Simulation summary

When Na2KIrF6 (No. 225) (on the lattice of Na2KAlF6) is calculated with MS2, the calculated band gap is 1.70 eV.
We ran r²SCAN on CSi3 (No. 156) (+5.4% shear strain between [0001] and [1-100]) and found that its calculated band gap is 0.00 eV.
When Pb3Ge2Si (P3m1) (on the lattice of Sn3Ge2Si) is calculated with DFT-LDA, the calculated band gap is 0.00 eV.
We ran HSE on orthorhombic zinc monoarsenide (+2.4% uniaxial strain along [010]) (remark: doubtful: the k-points may have missed a band edge, or a crossing of bands) and found that its calculated band gap is 0.94 eV. Experiment gives unstrained ZnAs (Pbca) a band gap of 0.9 eV (diffuse reflectance).
When InAl2F9 (No. 123) is calculated with HSE, the calculated band gap is 6.98 eV.
We ran HSE06@PBE on Cs2AgYCl6 (Fm-3m) (+2% biaxial strain in the (001) plane) and found that its calculated band gap is 5.29 eV.
When Cu2NF (No. 115) is calculated with vdW-DF-cx, the calculated band gap is 0.00 eV.
We ran DFT-LDA on ordered NiGe0.5Si0.5 (No. 11) (at 2.5 GPa) and found that its calculated band gap is 0.00 eV.
We ran GGA-PBEsol on double perovskite Sr2TiMoO6 (No. 225) (on the lattice of Sr2MnMoO6) and found that its calculated band gap is 0.00 eV.
We ran BLYP on CaMn2Sb2 (No. 164) (-1.6% biaxial strain in the (0001) plane) and found that its calculated band gap is 0.16 eV.
We ran WC on ScVSi2 (No. 26) (+4.5% uniaxial strain along [001]) and found that its calculated band gap is 0.00 eV.
When TiSiO4 (titanium orthosilicate) (No. 65) (on the lattice of SnSiO4) is calculated with GW (G0W0 from PBE), the calculated band gap is 2.63 eV.
When ordered AlSe0.75S0.25 (No. 156) (-0.5% biaxial strain in the (0001) plane) is calculated with HSE, the calculated band gap is 1.98 eV.
When Ba2ZrTiO6 (P4/mmm) is calculated with optB88-vdW, the calculated band gap is 1.82 eV. Experiment gives Ba2ZrTiO6 (alloy, Pm-3m) a band gap of 3.3 eV (diffuse reflectance).
When a 2D form of NbW2S6 (+2.4% uniaxial strain along a shortest lattice vector) is calculated with GFN1-xTB (tight binding), the calculated band gap is 0.00 eV.
We ran GGA-PBE on Ru3RhCo2Al6 (No. 8) and found that its calculated band gap is 0.00 eV.